Computed values

When sodium chloride is calculated with PET-OMAD-S (machine-learned potential), the Poisson's ratio (Hill average) is 0.247, the longitudinal speed of sound in a polycrystal is 4.558 km/s, the transverse speed of sound in a polycrystal is 2.642 km/s and the elastic Debye temperature is 311.1 K. In experiments on NaCl (Fm-3m), the Poisson's ratio is 0.25 (298 K), the longitudinal speed of sound is 4.6 km/s (halite), the transverse speed of sound is 2.7 km/s (298 K) and the Debye temperature is 321 K (from elastic constants).
When AlBNP (space group P3m1) (+0.5% uniaxial deformation along [11-20]) is calculated with DFT (PBEsol), the Poisson's ratio (Hill average) is 0.223, the longitudinal speed of sound in a polycrystal is 10.36 km/s, the transverse speed of sound in a polycrystal is 6.187 km/s and the elastic Debye temperature is 904.2 K.
When γ-CuI (space group F-43m) is calculated with PET-OMAD-S (machine-learned potential), the Poisson's ratio (Hill average) is 0.359, the longitudinal speed of sound in a polycrystal is 3.395 km/s, the transverse speed of sound in a polycrystal is 1.593 km/s and the elastic Debye temperature is 179.2 K. In experiments on it, the longitudinal speed of sound is 2.797 km/s (zincblende, single crystal, 300 K, Hill average of single-crystal constants, ultrasonic pulse) and the Debye temperature is 168 K (polycrystal, calorimetric, adiabatic calorimetry from 5 K).
We ran DFT (PBEsol) on AgAl3 (space group Pm-3m) and found that its Poisson's ratio (Hill average) is 0.381, its longitudinal speed of sound in a polycrystal is 5.068 km/s, its transverse speed of sound in a polycrystal is 2.221 km/s and its elastic Debye temperature is 293.8 K.
When B2 PdCu is calculated with DFT (PBEsol), the Poisson's ratio (Hill average) is 0.369.
When gold is calculated with PET-OMAD-S (machine-learned potential), the Poisson's ratio (Hill average) is 0.447, the longitudinal speed of sound in a polycrystal is 3.089 km/s, the transverse speed of sound in a polycrystal is 0.954 km/s and the elastic Debye temperature is 126.0 K. In the lab, it shows a Poisson's ratio of 0.42 (hard drawn), a longitudinal speed of sound of 3.24 km/s (polycrystal, 295 K), a transverse speed of sound of 1.2 km/s (approximate) and a Debye temperature of 170 K (fcc, 298 K).
We ran PET-OMAD-S (machine-learned potential) on TiRu (space group R-3m) and found that its Poisson's ratio (Hill average) is 0.286, its longitudinal speed of sound in a polycrystal is 6.260 km/s, its transverse speed of sound in a polycrystal is 3.429 km/s and its elastic Debye temperature is 471.1 K.
When CsCl-type LiAg (space group Pm-3m) is calculated with DFT (PBE), the Poisson's ratio (Hill average) is 0.345.